DFT results

According to PBEsol, intermetallic MoFe₂Ni₅ in I4/mmm, #139 (remark: doubtful) has a density of 9.339 g/cm^3, a ⟨d_NN⟩ of 2.486 angstrom, a cell parameter a of 4.972 angstrom, a c of 7.210 angstrom and a ⟨d_NN⟩ (Mo site, 12-fold coordination) of 2.507 angstrom. According to r2SCAN, hafnium aluminum nitride (Hf₂AlN) in R-3m, #166 has a density of 10.59 g/cm^3, a ⟨d_NN⟩ of 2.410 angstrom, a cell parameter a of 3.168 angstrom, a c of 21.54 angstrom and a ⟨d_NN⟩ (Al site, 12-fold coordination) of 3.059 angstrom. According to rev-vdW-DF2, ordered SnMgSe₀.₅Te₁.₅ in P3m1, #156 has a density of 4.276 g/cm^3, a ⟨d_NN⟩ of 2.795 angstrom, a cell parameter a of 4.300 angstrom, a c of 18.14 angstrom and a ⟨d_NN⟩ (Mg site, 3-fold coordination) of 2.616 angstrom. At the r2SCAN level, Mo10CuAgAl4 in I-42m shows a density of 8.427 g/cm^3, a ⟨d_NN⟩ of 2.520 angstrom, a cell parameter a of 6.920 angstrom, a c of 10.20 angstrom and a ⟨d_NN⟩ (Ag site, 14-fold coordination) of 2.908 angstrom. When CaCo2Ge2 (I4/mmm) is measured, a = 4, c = 10.33 Å. According to PBEsol, calcium cobalt germanide (CaCo₂Ge₂) in I4/mmm, #139 has a density of 6.439 g/cm^3, a ⟨d_NN⟩ of 2.458 angstrom, a cell parameter a of 3.915 angstrom, a c of 10.20 angstrom and a ⟨d_NN⟩ (Ca site, 16-fold coordination) of 3.145 angstrom. According to PBEsol, intermetallic Ni₃PtAu₂Cu₉ in Cm, #8 has a density of 11.92 g/cm^3, a ⟨d_NN⟩ of 2.505 angstrom, a cell parameter a of 4.569 angstrom, a b-axis length of 7.922 angstrom, a c of 10.40 angstrom and a conventional-cell β of 98.35 degrees. According to r2SCAN, Cs5KP2 in P-6m2 has a density of 3.590 g/cm^3, a ⟨d_NN⟩ of 3.608 angstrom, a cell parameter a of 6.036 angstrom, a c of 11.22 angstrom and a ⟨d_NN⟩ (P site, 11-fold coordination) of 3.789 angstrom. According to r2SCAN, scandium platinum selenide (Sc₆PtSe₂) in P-62m, #189 has a density of 5.688 g/cm^3, a ⟨d_NN⟩ of 2.805 angstrom, a cell parameter a of 7.521 angstrom, a c of 3.711 angstrom and a ⟨d_NN⟩ (Se site, 9-fold coordination) of 2.917 angstrom. At the HSE06 level, ordered PbMg₂S₀.₅Se₂.₅ in P3m1, #156 shows a density of 4.436 g/cm^3, a ⟨d_NN⟩ of 2.638 angstrom, a cell parameter a of 4.245 angstrom, a c of 22.52 angstrom and a ⟨d_NN⟩ (Mg site, 4-fold coordination) of 2.568 angstrom. According to r2SCAN, vanadium aluminum carbide (V₅AlC₂) in P-6m2, #187 has a density of 5.407 g/cm^3, a ⟨d_NN⟩ of 2.191 angstrom, a cell parameter a of 2.850 angstrom, a c of 13.35 angstrom and an average distance from the V site to its first coordination shell of 2.407 angstrom. According to HSE06, lutetium arsenate in I4₁/a, #88 has a density of 7.665 g/cm^3, a ⟨d_NN⟩ of 1.800 angstrom, a cell parameter a of 4.955 angstrom, a c of 11.08 angstrom and a ⟨d_NN⟩ (As site, 4-fold coordination) of 1.701 angstrom. According to r2SCAN, Co7Al in Fm-3m (+0.8% biaxial strain in the (001) plane) has a density of 8.193 g/cm^3, a ⟨d_NN⟩ of 2.498 angstrom, a shortest Co–X distance (X in the first shell) of 2.498 angstrom, a maximum first-shell bond length around cobalt of 2.524 angstrom and a relative change in the (001) interplanar spacing of -1.313 %.